DFT results

[LDA] C3Si2Ta (11-20) (space group P3m1), film thickness 8.5 Å (remark: doubtful: it includes the strain energy of another functional's geometry): surface energy = 1.43 J/m²
[r2SCAN+D3(BJ)] Sc3AuO6 (space group P-1), (100) surface, 9.6 Å film: electron affinity = 3.51 eV
[r²SCAN] RuTa3 (space group Pm-3n), neutral Ta vacancy defect, 32-atom supercell, Ta-rich conditions: formation energy = 3.80 eV
[r²SCAN] Cu2Si2U (space group I4/mmm): volume = 15.9 Å³ per atom; vs experiment: volume 15.75 Å³/atom (diffraction)
[PET-OMat-S (machine-learned potential)] Nb5Tl (space group Cmmm): bulk modulus = 155 GPa
[r²SCAN] CrN4Ti4 (space group I4/m): magnetic moment = 0.14 μB per atom
[vdW-DF2] SbTe (space group P-3m1), Mo substituting for Sb (site 1 of 3), 1 in 18: net spin moment of the cell = 2.984 μB, largest spin moment on one atom = 2.067 μB
[PBEsol] AsCuO4Pb (001) (space group P-1), film thickness 15.0 Å: calculated smallest direct gap = 1.731 eV
[r²SCAN] BiIn5 (space group R32), neutral In vacancy defect (next to 3 Bi and 9 In), 24-atom supercell, In-rich conditions (remark: doubtful: it includes the strain energy of another functional's geometry): formation energy = 0.06 eV
[PBEsol] Ni2O6PdRh (space group R3) (remark: doubtful: the cell isn't fully relaxed): magnetic moment = 0.29 μB per atom
[LDA] Cl5Rb2STa (space group I4mm), Sb substituting for S, 1 in every 4 substituted (remark: doubtful: it includes the strain energy of another functional's geometry): substitution energy = 4.10 eV
[BEEF-vdW] Ag2Li3O4 (space group C2/m): formation energy = -1.05 eV per atom